Computed values

Compound & Symmetry & Case & observed & Functional & Remark & V/N [Å³ per atom] \\
\hline
CdFeC$_{2}$O$_{6}$ & R$\bar{3}$, No. 148 & (10$\bar{1}$0)-layered antiferromagnetic order & - & r²SCAN & - & 10.5 \\
ZrSn$_{2}$S$_{6}$ & P$\bar{3}$1m, No. 162 & - & - & vdW-DF2 & - & 25.8 \\
Pt$_{3}$Te$_{2}$ & R32, No. 155 & biaxially strained by +0.75% in the (11$\bar{2}$0) plane & - & PET-OMat-S (machine-learned potential) & - & 21.9 \\
PbBF$_{5}$ & Pmn2$_{1}$, No. 31 & - & - & WC & - & 12.2 \\
H$_{2}$GaCl$_{5}$ & P1, No. 1 & - & - & rev-vdW-DF2 & - & 22.8 \\
ordered Sr$_{0.5}$Ca$_{0.5}$P$_{2}$ & C2, No. 5 & - & - & PBEsol & - & 21.2 \\
NaHgTe & C2/m, No. 12 & - & - & PET-MAD-S 1.6 (machine-learned potential) & doubtful: it relaxed to a cell whose proportions differ from the given one's by over 8% & 33.8 \\
Cu3Au-type TiIr$_{3}$ & - & - & volume = 14.36 Å³/atom (diffraction) & HISS & - & 14.0 \\